weberite-type La3NbO7 (Pnma): calculated and measured properties

Poisson's ratio
- measured: 0.267 (polycrystal, 97.3% dense, ultrasonic pulse-echo)
- calculated, MACE-MPA-0+D3(BJ) (machine-learned potential): 0.271
- calculated, HSE06 hybrid DFT: 0.268
- calculated, DFT (PBEsol): 0.273
- calculated, r2SCAN meta-GGA: 0.27

Volume
- measured: 14.94 Å³/atom (diffraction)
- calculated, r2SCAN meta-GGA: 15.14 Å³/atom
- calculated, r²SCAN+D3(BJ)-ATM: 15.01 Å³/atom
- calculated, MACE-MPA-0 (machine-learned potential): 15.46 Å³/atom
- calculated, PET-OMat-S (machine-learned potential): 15.49 Å³/atom
- calculated, DFT (PBEsol): 14.79 Å³/atom
- calculated, MACE-MPA-0+D3(BJ) (machine-learned potential): 15.07 Å³/atom
- calculated, HSEsol: 14.7 Å³/atom
- calculated, HSE06 hybrid DFT: 15.12 Å³/atom